How well do first-principles methods describe BaZn(CO3)F2 (P63/m)?

### Volume
| source | value | notes |
|---|---|---|
| AFQMC on the volume (with the RPA's size correction) | 12.44 Å³/atom | calculated |
| r2SCAN+D4 | 12.41 Å³/atom | calculated |
| SevenNet-0 (machine-learned potential) | 13.27 Å³/atom | calculated |
| r2SCAN+rVV10 | 12.24 Å³/atom | calculated |
| r²SCAN | 12.51 Å³/atom | calculated |
| PET-OMat-S (machine-learned potential) | 13.28 Å³/atom | calculated |
| PBEsol | 12.33 Å³/atom | calculated |
| HSE06 | 12.79 Å³/atom | calculated |
| expt. | 12.56 Å³/atom | diffraction |

### Lattice constant c
| source | value | notes |
|---|---|---|
| r²SCAN | 9.816 Å | calculated |
| HSE06 | 10 Å | calculated |
| PBEsol | 9.773 Å | calculated |
| expt. | 9.854 Å | diffraction |

### Lattice constant a
| source | value | notes |
|---|---|---|
| r²SCAN | 4.852 Å | calculated |
| HSE06 | 4.862 Å | calculated |
| PBEsol | 4.837 Å | calculated |
| expt. | 4.852 Å | diffraction |